At the r2SCAN level, the Ba-Rh-In-Sn compound BaRhInSn$_2$ (space group I4mm, tetragonal) shows a cell volume per atom of 26.7 Å^3/atom.
According to r2SCAN, Zn$_2$Si$_2$O$_3$(PO$_4$)$_2$ (space group C2, monoclinic) has a cell volume per atom of 14.3 Å^3/atom.
At the optB86b-vdW level, γ-gallium selenide (space group R3m, rhombohedral) shows a cell volume per atom of 24.9 Å^3/atom. As measured, GaSe (P63/mmc) has a volume of 24.24 Å³/atom (diffraction).
According to r²SCAN+rVV10, Sn$_2$(BO$_3$)F (space group P321, trigonal) has a cell volume per atom of 13.5 Å^3/atom.
At the HSE06+D3 level, cadmium tetraiodomercurate (space group C2/m, monoclinic) shows a cell volume per atom of 34.5 Å^3/atom.
At the r2SCAN level, scandium zirconium sulfide (ScZr$_3$S$_6$) (space group C2/m, monoclinic) shows a cell volume per atom of 20.6 Å^3/atom.
At the r2SCAN level, lithium gallium hydride (space group I$\bar{4}$, tetragonal) shows a cell volume per atom of 14.1 Å^3/atom.
According to r²SCAN+rVV10, CsZnPS$_4$ (space group I222, orthorhombic) has a cell volume per atom of 29.2 Å^3/atom.
According to r2SCAN, potassium sodium tin bromide (KNaSn$_2$Br$_6$) (space group R3, rhombohedral) has a cell volume per atom of 36.9 Å^3/atom.
According to r2SCAN, Cs2LaCuBr6 (space group Fm-3m) has a cell volume per atom of 35.2 Å^3/atom.
According to r2SCAN, Pd$_3$Po$_2$ (space group R32, rhombohedral) has a cell volume per atom of 23.1 Å^3/atom.
According to r2SCAN, Sc3CdC (space group Pm-3m) has a cell volume per atom of 18.9 Å^3/atom.